formula, space group, system, experiment, functional, calculated lowest direct bandgap [eV]
RuSe2, "Pnnm, #58", -, -, GW (G₀W₀@PBE), 1.155
ordered Hf0.5Zr0.5O2, "P-4m2, #115", +2.4% uniaxial strain along [001], -, GW (G₀W₀@LDA), 6.266
yavapaiite-type BaGeP2O8, "C2/m, #12", -, -, DFT-PBEsol, 4.502
GeC2O6, "C222, #21", -, -, DFT-HSE06, 6.084
ordered Rb0.5Li0.5TaO3, "R32, #155", -, -, HSE06@PBE, 4.164
HgZn5Se2Te4, "P3m1, #156", -, -, DFT-r2SCAN, 0.827
GeO, "P4/nmm, #129", at 1.5 GPa, -, HSEsol, 2.596
Sb2SeTe2, R3m, "+2% uniaxial strain along [11-20], other dimensions held", "unstrained Sb2SeTe2 (alloy, R-3m): band gap 0.38 eV (4.2 K, infrared transmission)", r2SCAN+D3(BJ), 0.535